DFT results

KNa3InGa3BiSb15 (space group Pm) by r2SCAN+rVV10 -> ΔHf -0.22 eV atom⁻¹
phosphorus oxynitride (space group I-43m) by DFT (r2SCAN) -> ΔHf -1.27 eV atom⁻¹ [experiment: PON (alloy, I-42d): formation enthalpy = -371.7 kJ/mol (298 K, high-temperature solution calorimetry in sodium molybdate melt)]
AlLaN2 (space group P31) by hybrid DFT (HSE06) -> ΔHf -1.43 eV atom⁻¹
LaN2O4SrTaTi (space group P21) by hybrid DFT (HSE06) -> ΔHf -2.65 eV atom⁻¹